Q: What does EAM (force field) give for Co$_{3}$Pd in R$\bar{3}$m ((0001)-plane biaxial strain: -1%)?
A: The volume is 12.1 Å³/atom.

Q: What does DFT-PBE give for PbTiN$_{2}$ in R$\bar{3}$m (under 2 GPa pressure)?
A: The volume is 13.1 Å³/atom.

Q: What does PET-OMAD-S (machine-learned potential) give for In$_{4}$N$_{3}$P in P$\bar{4}$3m?
A: The volume is 17.7 Å³/atom.

Q: What does LAK give for HfTaSi2 in R-3m (+2% uniaxial strain along [11-20])?
A: The volume is 18.4 Å³/atom.

Task: estimate the DFT-PBEsol result for LiPdGa$_{2}$ in Fm$\bar{3}$m.
Answer: volume 14.1 Å³/atom
When it is measured, the volume is 13.87 Å³/atom (diffraction).

Q: What does PET-MAD-S 1.6 (machine-learned potential) give for InAl2P3 in P3m1?
A: The volume is 22.2 Å³/atom.

Task: estimate the DFT-PBEsol result for Cu2PbZrSe4 in Pm.
Answer: volume 22.1 Å³/atom

Task: estimate the DFT-PBEsol result for HfTa2C3 in P-3m1 (-0.5% uniaxial strain along [1-100]).
Answer: volume 11.3 Å³/atom

Task: estimate the r2SCAN+D4 result for B1 lithium chloride.
Answer: volume 16.4 Å³/atom
Experiment gives it a volume of 17.00 Å³/atom (diffraction).

Q: What does DFT-PBE give for BaFe$_{2}$P$_{3}$ in P$\bar{1}$?
A: The volume is 19.9 Å³/atom.

Q: What does r2SCAN+D3(BJ) give for KBiTi2O6 in C2/m?
A: The volume is 16.1 Å³/atom.

Q: What does r2SCAN+D3(BJ) give for cubic Y2O3 in Ia-3?
A: The volume is 14.8 Å³/atom.
Measurements on Y2O3 (Ia-3) find a volume of 14.81 Å³/atom (diffraction).

Task: estimate the Stillinger-Weber (force field) result for Zn$_{2}$SSe in Pmn2$_{1}$ ((010)-plane biaxial strain: +0.8%).
Answer: volume 21.6 Å³/atom

Q: What does PET-OMat-S (machine-learned potential) give for MoSiC$_{2}$ in P6$_{3}$mc (under 6 GPa pressure)?
A: The volume is 11.3 Å³/atom.

Q: What does MACE-MPA-0 (machine-learned potential) give for BaTaO3 in Pm-3m?
A: The volume is 14.1 Å³/atom.

Task: estimate the SCAN result for CuPt-ordered Ga$_{2}$PAs ((0001)-plane biaxial strain: +1%).
Answer: volume 22.0 Å³/atom

Task: estimate the SevenNet-l3i5+D3(BJ) (machine-learned potential) result for GaAlN$_{2}$ in Cm ((001)-plane biaxial strain: -1%).
Answer: volume 10.8 Å³/atom

Task: estimate the MACE-MPA-0 (machine-learned potential) result for B$_{3}$NPAs in Cm.
Answer: volume 10.6 Å³/atom

Q: What does DFT-PBE give for Fe$_{2}$Co$_{3}$Ni$_{3}$ in Pmmm (-2.4% [100] uniaxial strain)?
A: The volume is 11.0 Å³/atom.

Task: estimate the PET-OMat-S (machine-learned potential) result for InGa$_{3}$As$_{4}$ in P3m1.
Answer: volume 25.3 Å³/atom

Task: estimate the PBE+D3(BJ) result for 3R-moly disulfide (under 1 GPa pressure).
Answer: volume 16.8 Å³/atom
Experiment gives MoS2 (R3m) at ambient pressure a volume of 17.61 Å³/atom (diffraction).

Q: What does MACE-MPA-0 (machine-learned potential) give for GaAl$_{4}$BN$_{6}$ in P3m1?
A: The volume is 10.1 Å³/atom.

Task: estimate the DFT-PBEsol result for NiAs-type chromium(II) telluride.
Answer: volume 20.9 Å³/atom
In experiments on CrTe (P63/mmc), the volume is 21.31 Å³/atom (diffraction).

Q: What does EAM (force field) give for Co$_{2}$PtNi in C2/m ((001)-plane biaxial strain: +2.4%)?
A: The volume is 11.9 Å³/atom.

Task: estimate the DFT-PBE result for Y$_{2}$ZrO$_{5}$ in C2/c ((001)-plane biaxial strain: +2.25%).
Answer: volume 14.8 Å³/atom

Q: What does DFT-PBE give for Ca$_{3}$Cu$_{2}$O$_{4}$Cl$_{2}$ in I4/mmm (+2.4% [001] uniaxial strain)?
A: The volume is 15.3 Å³/atom.

Q: What does DFT-PBE give for LuPrSn$_{6}$ in P4/mmm?
A: The volume is 26.3 Å³/atom.

Q: What does DFT (LDA) give for rock-salt ZrN in Fm-3m?
A: The volume is 11.6 Å³/atom.
When it is measured, the volume is 11.99 Å³/atom (diffraction).

Q: What does DFT-r2SCAN give for galena (PbS) in Fm-3m?
A: The volume is 26.7 Å³/atom.
When it is measured, the volume is 25.98 Å³/atom (200 K, diffraction).

Q: What does DFT-PBEsol give for W$_{4}$AlN$_{5}$ in I4/m (under 3 GPa pressure)?
A: The volume is 9.7 Å³/atom.

Q: What does DFT-PBE give for SnSiO$_{4}$ in P2$_{1}$?
A: The volume is 16.6 Å³/atom.

Task: estimate the PET-MAD-S 1.6 (machine-learned potential) result for InScAl$_{4}$N$_{6}$ in P3m1.
Answer: volume 11.9 Å³/atom